Calculated properties

Calculations on cubic NbMnRuIr [No. 216] (+1% biaxial strain in the (111) plane, other dimensions held) with PET-OMat-S (machine-learned potential) yield an energy relative to the unstrained structure of 5.239 meV per atom and a mean in-plane stress σ_∥ (positive = tensile) of 5.360 GPa. With MACE-MPA-0 (machine-learned potential), we obtain for rhombohedral Nb2Fe3Co [No. 166] a VRH shear modulus G of 50.92 GPa, a VRH-averaged elastic modulus E of 138.9 GPa, an elastic tensor component C11 of 245.2 GPa, an elastic tensor component C12 of 134.6 GPa, an elastic tensor component C13 of 128.0 GPa and an elastic tensor component C33 of 258.5 GPa. Calculations on Ge2As2Te5 [P-3m1] (-1.6% biaxial strain in the (10-10) plane) with HSE06 hybrid DFT yield a calculated bandgap energy of 0.27 eV. With DFT-LDA, we obtain for Cd4HgS4Te [Imm2] (+2% biaxial strain in the (001) plane) a volume of 26.3 A^3/atom. With MACE-MPA-0 (machine-learned potential), we obtain for trigonal InAl2N3 [No. 156] a volume of 12.2 A^3/atom. Calculations on tetragonal Rh3CuNi4 [No. 123] (on the lattice of Rh3CuAl4) with DFT-LDA yield a density of states N(E) averaged over approximately E_F ± 0.2 eV of 1.908 states/eV per atom and a highest spin moment of any atom of 0.000 μ_B. Calculations on orthorhombic Hf2Sb [No. 69] with SCAN yield a calculated bandgap energy of 0.00 eV. Calculations on monoclinic Ga3AlN2P2 [No. 8] with DFT (PBEsol) yield a volume of 15.2 A^3/atom. With rVV10, we obtain for triclinic SbP3O4F4 [No. 1] (remark: doubtful) a reciprocal of the direction-averaged inverse hole effective mass of 2.662 m₀. With GW (G₀W₀@HSE06), we obtain for tetragonal MgB2GeN4 [No. 121] (+2.4% uniaxial strain along [100]) a calculated minimum direct band gap of 4.755 eV. Calculations on orthorhombic KHfF5 [No. 71] with HSE06 hybrid DFT yield a calculated bandgap energy of 8.97 eV. With DFT (PBEsol), we obtain for orthorhombic W2IrNi [No. 25] a bulk modulus B of 325 GPa. With r2SCAN-L, we obtain for rhombohedral MgTe [No. 160] a volume of 33.3 A^3/atom. When MgTe (P63mc) is measured, the volume is 32.42 Å³/atom (diffraction). Calculations on monoclinic Sb2Ga2S5Se [No. 5] with SevenNet-l3i5 (machine-learned potential) yield a VRH shear modulus G of 8.24 GPa, a VRH-averaged elastic modulus E of 20.63 GPa, a Voigt-Reuss-Hill Poisson ratio ν_VRH of 0.252, a longitudinal sound speed in the polycrystalline material of 2.542 km/s, an isotropic aggregate V_S of 1.464 km/s and a Debye characteristic temperature from elastic data of 161.6 K. With DFT (PBEsol), we obtain for InPO4 [F-43m] a VRH shear modulus G of 11.42 GPa, a VRH-averaged elastic modulus E of 32.96 GPa, an elastic tensor component C11 of 103.5 GPa, an elastic tensor component C12 of 92.72 GPa and an elastic tensor component C44 of 18.78 GPa. With HISS, we obtain for trigonal CoAuCu [No. 156] (+1% biaxial strain in the (11-20) plane) a density of states N(E) averaged over approximately E_F ± 0.2 eV of 0.234 states/eV per atom, a spin polarization near the Fermi level of -9.18 %, a highest spin moment of any atom of 2.004 μ_B, an energy relative to the unstrained structure of -2.963 meV per atom and a mean in-plane stress σ_∥ (positive = tensile) of 2.823 GPa.